CaYSe2 (P4/mmm)
functional: r2SCAN+SOC
density of states within about 0.4 eV of the Fermi level: 0.297 states/eV per atom

Ca6Al2O (C2/m), S_O center, 1 in 4
functional: PBEsol
density of states within about 0.4 eV of the Fermi level: 0.746 states/eV per atom

NbMoS2Se2 (Imm2)
functional: r2SCAN
density of states within about 0.4 eV of the Fermi level: 0.353 states/eV per atom

PuZn2 (Fd-3m), Hf substituting for Pu, 1 in 8
functional: HSE06
density of states within about 0.4 eV of the Fermi level: 0.624 states/eV per atom
spin polarisation near the Fermi level: 18.98 %
net spin moment of the cell: 40.91 μB
largest spin moment on one atom: 5.406 μB

Zr5ZnSn3 (P6_3/mcm), Ag_Zn center, 1 in 4
functional: HSE03
density of states within about 0.4 eV of the Fermi level: 0.630 states/eV per atom

Ti5Nb5Mo2 (C2/m)
functional: HISS
density of states within about 0.4 eV of the Fermi level: 0.950 states/eV per atom

Mg3Y2Cu2 (Cmmm)
functional: HSE06
remark: doubtful: it relaxed to a cell whose proportions differ from the given one's by over 8%
density of states within about 0.4 eV of the Fermi level: 0.493 states/eV per atom

La2Pd3AuSb4 (C222), Pb substituting for Sb (site 2 of 3), 1 in 12
functional: vdW-DF-cx
density of states within about 0.4 eV of the Fermi level: 0.389 states/eV per atom

ScZrSi (P-62m), neutral Sc_Si center (next to 6 Sc and 3 Zr), 27-atom cell
functional: r2SCAN+SOC
density of states within about 0.4 eV of the Fermi level: 0.907 states/eV per atom

γ′-tetracobalt nitride
functional: MVS
density of states within about 0.4 eV of the Fermi level: 0.968 states/eV per atom
spin polarisation near the Fermi level: -87.81 %
largest spin moment on one atom: 2.010 μB
lab value: Co4N (Pm-3m): ordered moment 1.43 μB (film, for Co, 300 K, XMCD)

PdIn2 (I4/mcm)
functional: GAM
density of states within about 0.4 eV of the Fermi level: 0.413 states/eV per atom

Mg3Sc2Au2Zn (P-4m2), neutral Zn-on-Au antisite (14-fold site), 32-atom cell
functional: r2SCAN
density of states within about 0.4 eV of the Fermi level: 0.434 states/eV per atom

Ru3IrS8 (R-3)
functional: HSE06
density of states within about 0.4 eV of the Fermi level: 0.275 states/eV per atom

IrPtNi2Al4 (Cm)
functional: r2SCAN+rVV10
density of states within about 0.4 eV of the Fermi level: 0.414 states/eV per atom

MgZrGa6 (P4/mmm), Cd_Ga center (site 2 of 2), 1 in 24
functional: PBEsol
density of states within about 0.4 eV of the Fermi level: 0.370 states/eV per atom

NbPtCu (P-6m2), neutral V_Cu center, 36-atom cell
functional: HSE12s
density of states within about 0.4 eV of the Fermi level: 0.526 states/eV per atom